SnGeS$_2$ (#166) | MACE-MPA-0 (machine-learned potential) | formation energy -0.29 eV per atom
PtPd$_5$Si$_3$ (#38) | DFT-LDA | density of states within about 0.2 eV of the Fermi level 0.193 states/eV per atom
Sn$_3$As$_2$ (#224), 1.5 GPa | WC (remark: doubtful: the k-mesh, or the interpolation on it, may be too coarse) | density of states within about 0.2 eV of the Fermi level 0.282 states/eV per atom
gallium phosphide (GaP) (#166) | GFN1-xTB (tight binding) | bulk modulus 59 GPa [experiment: GaP (F-43m): bulk modulus 88.7 GPa]
tetragonal Cs2AgInCl6 (cesium silver indium chloride) (P4/mmm, tetragonal) | DFT (PBEsol) | calculated band gap 0.00 eV
Ti$_3$NiSi$_8$ (#221), using the Co$_3$NiSi$_8$ cell parameters | DFT (PBEsol) | calculated band gap 0.00 eV
ScTaP2Cl2 (P-6m2) | SCAN (remark: doubtful: it includes the strain energy of another functional's geometry) | formation energy -0.49 eV per atom
NaLi5Bi2 (P3m1) | DFT-LDA | elastic Debye temperature 249.3 K
Sc2GaY2N5 (I4/mmm), +0.5% uniaxial strain along [100] | PET-MAD-S 1.6 (machine-learned potential) | energy relative to the unstrained cell 0.282 meV/atom | uniaxial stress, positive in tension 1.434 GPa
K$_5$Sr$_2$As$_3$ (#139) | PBE+D3(BJ) (remark: doubtful: the gap is so narrow that the bands may be inverted) | mean electron effective mass 0.12 electron masses
Ti$_2$Pt$_2$SiGe (#115), +0.8% biaxial strain parallel to (001) | PET-OMat-S (machine-learned potential) | volume 17.6 Å³ per atom
ZrTiSi$_4$ (#59) | r2SCAN meta-GGA | density of states within about 0.4 eV of the Fermi level 0.245 states/eV per atom
Hf2Zr2TiN5 (Immm) | DFT (PBEsol) | formation energy -1.93 eV per atom
AlNbAs$_2$Br$_2$, free-standing 2D crystal, biaxially strained in plane by +1.6% | DFT-LDA | calculated smallest direct gap 0.777 eV
Al$_5$P$_2$As$_2$Sb (#160) | LAK | mean electron effective mass 0.37 electron masses
Mg$_2$CdZn$_2$O$_5$ (#160), ordered, space group R3m, 30% unlike pairs | PBEsol+D3 | hole mass (harmonic mean over directions) 0.797 m_e
cubic lead titanate, initialized in Pm-3m symmetry | r2SCAN meta-GGA (remark: doubtful: it includes the strain energy of another functional's geometry) | energy relative to the P4mm structure 26.74 meV/atom
LaAsO4 (I41/amd), at 12 GPa | DFT-LDA (remark: without LO-TO splitting) | highest zone-center phonon frequency 921 cm⁻¹
Cs2AuAsI6 (Fm-3m) | RPBE | calculated band gap 0.00 eV
GeZn$_2$O$_3$ (#5), using the CdZn$_2$O$_3$ cell parameters | DFT (PBE) | mean electron effective mass 1.18 electron masses
CdMnTe2 (Cm) | DFT (PBE) (remark: doubtful) | hole mass (harmonic mean over directions) 0.314 m_e
silica (SiO$_2$) (#182), -1.2% biaxial strain parallel to (0001) | revPBE | hole mass (harmonic mean over directions) 1.638 m_e
Mg$_3$CdN$_2$I$_2$ (#35), +2.4% [010] uniaxial strain | DFT (PBEsol) | longest distance from Mg to its first shell of neighbours 2.062 Å | mean transverse strain -0.615 %
alpha-CsCl (Pm-3m) | HSE06 hybrid DFT | calculated band gap 6.70 eV [experiment: band gap 8.3 eV]